Simulation summary

DFT-r2SCAN run on AlNi2Zn (space group P-3m1, No. 164) finished: crystal density = 7.47 g/cm^3, energy above the lowest-energy combination of other phases = 2 meV/atom, cohesive energy of the solid = 4.06 eV/atom, Fermi-level density of states = 0.47 per eV per atom
r²SCAN+rVV10 run on BaIn2SiS6 (space group Cc) finished: crystal density = 3.81 g/cm^3, energy above the lowest-energy combination of other phases = 47 meV/atom, cohesive energy of the solid = 4.21 eV/atom
DFT-HSE06 run on Cs2F6Ge (space group Fm-3m, No. 225) finished: calculated smallest direct gap = 8.71 eV
DFT-r2SCAN run on Co2LiSe2 (space group P-3m1, No. 164) finished: magnetic moment per atom = 0.00 Bohr magnetons per atom
r²SCAN+rVV10 run on Br2Cl2Cs2Sn (space group I4/mmm, No. 139) finished: crystal density = 3.77 g/cm^3, energy above the lowest-energy combination of other phases = 7 meV/atom, cohesive energy of the solid = 3.24 eV/atom
DFT-r2SCAN run on Al3F12K2Li (space group R-3m, No. 166) finished: V/N = 13.0 Å3/atom
DFT-r2SCAN run on Sm2Zn7As7 (space group R3m) (remark: 4f levels left out) finished: calculated VBM–CBM gap = 0.00 eV
DFT-r2SCAN run on Ni3Sn-type Al3La (space group P63/mmc, No. 194) finished: formation energy from the elements = -0.48 eV/atom [measured: formation enthalpy -176 kJ/mol (powder, direct calorimetry)]